DFT-r2SCAN gives the (100) surface of ZnO (space group Pnma) (19.8 Å film) a valence band maximum below the vacuum level of 6.0 eV. When ZnO (P63mc) is measured, the ionisation energy is 7.4 eV. vdW-DF2 gives the intermetallic Co₃PtCu₃ (112̄0) surface (space group R3m) (5.1 Å thick layer) a work function of 4.9 eV. DFT-r2SCAN predicts that a neutral Ge vacancy in LaNiAl4Ge2 (space group R-3m) (32-atom cell) has a density of states N(E) averaged over approximately EF ± 0.4 eV of 0.259 states/eV per atom. vdW-DF gives the (010) surface of NbVO5 (space group P21/m) (5.5 Å film) (remark: doubtful: it includes the strain energy of another functional's geometry) a surface energy γ of 0.5 J m-2. DFT-PBEsol gives Zr₅Te₄ (zirconium telluride) (space group I4/m) a density of states N(E) averaged over approximately EF ± 0.2 eV of 0.611 states/eV per atom. DFT-PBEsol gives intermetallic Rh₂AgSn₄ (space group R3̄m) a single-crystal elastic constant C33 of 178.1 GPa, a single-crystal elastic constant C44 of 44.25 GPa, a Poisson's ratio (Hill) of 0.353, a longitudinal sound velocity vl (polycrystalline) of 4.062 km s⁻¹, an isotropic aggregate VS of 1.939 km s⁻¹ and an elastic Debye temperature θD of 236.2 K. rVV10 predicts that a Sb substitutional on Pd in PdSiS₃ (space group C2/m) (1 out of 6) (remark: doubtful: the moment doesn't fit the electron count, so bands are partly filled on this k-mesh) has a computed width of the largest electronic gap close to EF of 0.649 eV and a computed occupied-unoccupied gap of 0.000 eV. DFT (LDA) gives the Ga₃Al₂SbN₃As₃ (101̄0) surface (space group P31m) (15.4 Å thick layer) a computed minimum vertical band gap of 0.431 eV. PET-OMat-S (machine-learned potential) predicts that TaNb₂WC₄ (tantalum niobium tungsten carbide) (space group R3m) (remark: without LO-TO splitting) has a highest phonon wavenumber at q = 0 (without LO–TO splitting) of 662 cm⁻¹. rev-vdW-DF2 predicts that GaSe (gallium monoselenide) (space group P6̄m2) has a computed width of the largest electronic gap close to EF of 0.636 eV and a computed occupied-unoccupied gap of 0.636 eV. Measurements on GaSe (P-6m2) find a band gap of 1.98 eV (modulated reflectance at room temperature). DFT-r2SCAN gives a thin (010)-oriented layer of Ba₄Ag₂N (barium silver nitride) (≈12-Å-thick layer with the outermost Ba substituted by Sr, indices in the ordered crystal's lattice basis) a density of states N(E) averaged over approximately EF ± 0.2 eV of 0.794 states/eV per atom. DFT-PBEsol gives NbRh7 (space group Fm-3m) a density of states N(E) averaged over approximately EF ± 0.4 eV of 1.036 states/eV per atom. PET-OMat-S (machine-learned potential) predicts that a Sr substitutional on Mg in MgCo₂P₂ (magnesium cobalt phosphide) (space group I4/mmm) (1 out of 5) has an energy of substitution of -0.3 eV. DFT-HSE06 predicts that a Cd substitutional on Ag in AgAs₂ (silver arsenide) (space group P2₁/c) (1 out of 8) has an energy of substitution of 0.4 eV. DFT-PBEsol gives the (100) facet of SrS₃ (strontium trisulfide) (space group P4̄2₁m) (6.7 Å thick layer) an E_vac − E_CBM of 4.0 eV. r2SCAN+D3(BJ) gives a Cl substitutional on Se (site 3 of 3) in ordered W₀.₅Mo₀.₅S₀.₅Se₁.₅ (space group P2/m) (1 out of 12) a lattice constant a of 5.643 Å, a unit-cell edge length b of 3.250 Å, a length of lattice vector c of 12.91 Å, an average distance from the dopant site to its 3 nearest neighbors of 2.494 Å and a volume change per atom of -0.650 %. DFT-PBEsol predicts that ordered Hg₀.₄Zn₀.₆Se₀.₆Te₀.₄ (space group R3m) (remark: without LO-TO splitting) has a highest phonon wavenumber at q = 0 (without LO–TO splitting) of 217 cm⁻¹. DFT-r2SCAN predicts that the (100) surface of Mg2Ir2Al (space group Immm) (7.8 Å film) has a density of states N(E) averaged over approximately EF ± 0.2 eV of 0.629 states/eV per atom. SOGGA predicts that intermetallic Pt₈Cu (space group I4/mmm) (remark: doubtful: it includes the strain energy of another functional's geometry) has a ΔEf of 0.0 eV atom⁻¹. rMS-RPBEl gives a Lu substitutional on Y in intermetallic Y₃Pt₂Au₃ (space group P31m) (1 out of 9) (remark: doubtful: it includes the strain energy of another functional's geometry) an energy of substitution of 0.1 eV. HSE06+D3(BJ) gives a two-dimensional crystal of BiInSb₂Te₆ (space group Pm) (layer count 1) (remark: doubtful) an E_vac − E_CBM of 4.7 eV. DFT-r2SCAN gives a Re substitutional on Nb in A15 Nb₃In (1 out of 24) an energy of substitution of 0.2 eV. DFT (LDA) predicts that a sheet of VSe2 (space group Cmce) (1 layer) has a density of states N(E) averaged over approximately EF ± 0.2 eV of 0.447 states/eV per atom, a spin polarization near the Fermi level of -6.68 % and a maximum local spin moment of 0.902 μ_B. DFT-HSE06 predicts that Al₇GeC₄O₄ (space group R3m) (middle pair) has a computed width of the largest electronic gap close to EF of 0.388 eV and a computed occupied-unoccupied gap of 0.388 eV.